Sn$_2$GeSeTe$_2$ (space group #156) by PET-OMat-S (machine-learned potential) -> Voigt–Reuss–Hill shear modulus 16.01 GPa, Young's modulus E in the Hill approximation 40.54 GPa, elastic modulus C$_{11}$ 62.18 GPa, elastic modulus C$_{12}$ 18.62 GPa, elastic modulus C$_{13}$ 19.97 GPa, elastic modulus C$_{33}$ 31.82 GPa
NbC (space group #187) by PET-OMAD-S (machine-learned potential) -> Voigt–Reuss–Hill shear modulus 111.3 GPa, Young's modulus E in the Hill approximation 292.3 GPa, elastic modulus C$_{11}$ 423.4 GPa, elastic modulus C$_{12}$ 150.0 GPa, elastic modulus C$_{13}$ 156.4 GPa, elastic modulus C$_{33}$ 602.8 GPa; vs measured: NbC (Fm-3m): Young's modulus = 580 GPa; NbC (cubic, Fm-3m): shear modulus = 200 GPa (293 K)
epsilon-FeSi-type NiSi by PET-OMat-S (machine-learned potential) -> Voigt–Reuss–Hill shear modulus 39.69 GPa, Young's modulus E in the Hill approximation 110.9 GPa, elastic modulus C$_{11}$ 217.9 GPa, elastic modulus C$_{12}$ 160.3 GPa, elastic modulus C$_{44}$ 49.20 GPa; vs measured: NiSi (Pnma): Young's modulus = 132 GPa (average for polycrystalline thin film)
In2AlN3 (space group I-4m2) by DFT-PBE -> Voigt–Reuss–Hill shear modulus 67.73 GPa, Young's modulus E in the Hill approximation 175.5 GPa, elastic modulus C$_{11}$ 257.3 GPa, elastic modulus C$_{12}$ 54.30 GPa, elastic modulus C$_{13}$ 117.4 GPa
InSb by DFT (LDA) -> Voigt–Reuss–Hill shear modulus 22.75 GPa, Young's modulus E in the Hill approximation 58.68 GPa, elastic modulus C$_{11}$ 66.82 GPa, elastic modulus C$_{12}$ 36.28 GPa, elastic modulus C$_{44}$ 29.73 GPa, ν$_{VRH}$ 0.289; vs measured: shear modulus = 24.2 GPa (zincblende, isotropic polycrystal average), Young's modulus = 61.9 GPa (zincblende, isotropic polycrystal average), C11 = 64.72 GPa (single crystal, 300 K), C12 = 36.45 GPa (single crystal, 300 K), C44 = 30.2 GPa (cubic ZnS structure), Poisson's ratio = 0.27 (sphalerite)
Re$_2$K$_3$OBr$_{10}$ (space group #139) by MACE-MPA-0 (machine-learned potential) -> Voigt–Reuss–Hill shear modulus 5.80 GPa, Young's modulus E in the Hill approximation 15.27 GPa, elastic modulus C$_{11}$ 21.47 GPa, elastic modulus C$_{12}$ 8.97 GPa, elastic modulus C$_{13}$ 11.30 GPa, elastic modulus C$_{33}$ 19.38 GPa
HfWCr$_2$N$_4$ (space group #156) by MACE-MPA-0 (machine-learned potential) -> Voigt–Reuss–Hill shear modulus 108.6 GPa, Young's modulus E in the Hill approximation 286.2 GPa, elastic modulus C$_{11}$ 399.7 GPa, elastic modulus C$_{12}$ 156.0 GPa, elastic modulus C$_{13}$ 196.7 GPa, elastic modulus C$_{33}$ 474.4 GPa
zincblende MgTe by DFT-PBEsol -> Voigt–Reuss–Hill shear modulus 11.63 GPa, Young's modulus E in the Hill approximation 31.52 GPa, energy difference ΔE with respect to the wurtzite phase 1.76 meV atom⁻¹
ZrSiC$_2$ (space group #186) by PET-OMat-S+D3(BJ) (machine-learned potential) -> Voigt–Reuss–Hill shear modulus 47.85 GPa, Young's modulus E in the Hill approximation 130.5 GPa, elastic modulus C$_{11}$ 255.1 GPa, elastic modulus C$_{12}$ 105.0 GPa, elastic modulus C$_{13}$ 95.88 GPa, elastic modulus C$_{33}$ 339.9 GPa
Al$_2$CoCu (space group #123) by SevenNet-l3i5 (machine-learned potential) (remark: doubtful: it relaxed to a cell whose proportions differ from the given one's by over 8%) -> Voigt–Reuss–Hill shear modulus 52.49 GPa, Young's modulus E in the Hill approximation 141.3 GPa, elastic modulus C$_{11}$ 223.7 GPa, elastic modulus C$_{12}$ 125.8 GPa, elastic modulus C$_{13}$ 134.9 GPa, elastic modulus C$_{33}$ 158.5 GPa
Li$_2$SiWO$_6$ (space group #83) by PET-MAD-S 1.6 (machine-learned potential) -> Voigt–Reuss–Hill shear modulus 133.1 GPa, Young's modulus E in the Hill approximation 320.9 GPa, elastic modulus C$_{11}$ 328.6 GPa, elastic modulus C$_{12}$ 99.04 GPa, elastic modulus C$_{13}$ 79.66 GPa, elastic modulus C$_{33}$ 473.8 GPa
NbN (space group #225) by MACE-MPA-0 (machine-learned potential) -> Voigt–Reuss–Hill shear modulus 63.74 GPa, Young's modulus E in the Hill approximation 179.8 GPa, elastic modulus C$_{11}$ 635.3 GPa, elastic modulus C$_{12}$ 184.8 GPa, elastic modulus C$_{44}$ 17.09 GPa, ν$_{VRH}$ 0.410; vs measured: shear modulus = 165 GPa (Voigt average of elastic constants measured by neutron scattering), Young's modulus = 400 GPa (sound velocity), C11 = 608 GPa (295 K, neutron scattering), C12 = 134 GPa (295 K, neutron scattering), C44 = 117 GPa (295 K, neutron scattering), Poisson's ratio = 0.26 (sound velocity)